Simulation summary

At the PBE level, palladium (Pd) shows an atomic volume of 15.3 Å³ per atom. As measured, Pd (Fm-3m) has a volume of 14.75 Å³/atom (diffraction).
According to RPBE, Cd3HgTe4 (P-43m) has an atomic volume of 38.1 Å³ per atom.
At the PBEsol level, HfTiN (Cmmm) shows an atomic volume of 13.5 Å³ per atom.
At the MACE-MPA-0 (machine-learned potential) level, Ga4AlIn3Sb8 (P3m1) shows an atomic volume of 32.1 Å³ per atom.
According to PBE, Li2TaNbO6 (R3) has an atomic volume of 11.5 Å³ per atom.
According to PBEsol, bismuth scandate (BiScO3) (R3c) has an atomic volume of 13.5 Å³ per atom. In the lab, BiScO3 (C2) shows a volume of 13.73 Å³/atom (diffraction).
At the rev-vdW-DF2 level, TaWS4 (Pm) shows an atomic volume of 18.5 Å³ per atom.
According to MACE-MPA-0 (machine-learned potential), KRbCrF6 (F-43m) has an atomic volume of 18.8 Å³ per atom.
At the PBEsol level, lanthanum yttrium oxide (LaYO3) (P-3m1) shows an atomic volume of 14.6 Å³ per atom.
According to PBEsol, AuCuIn2 (P-3m1) has an atomic volume of 19.9 Å³ per atom.
According to PBEsol, H4Pb2CuO4Br2 (P4mm) has an atomic volume of 15.3 Å³ per atom.
According to PET-OMat-S (machine-learned potential), BeZnSe2 (P3m1) has an atomic volume of 20.4 Å³ per atom.
At the PBE level, Cd2HfGeO6 (R3) shows an atomic volume of 11.8 Å³ per atom.
At the MACE-MPA-0 (machine-learned potential) level, lanthanum arsenate (LaAsO4) (I41/amd) shows an atomic volume of 15.4 Å³ per atom.
At the r2SCAN+D3(BJ) level, B1 magnesium selenide shows an atomic volume of 20.0 Å³ per atom.
At the PET-MAD-S 1.6 (machine-learned potential) level, ScInGa2N4 (P1) shows an atomic volume of 13.1 Å³ per atom.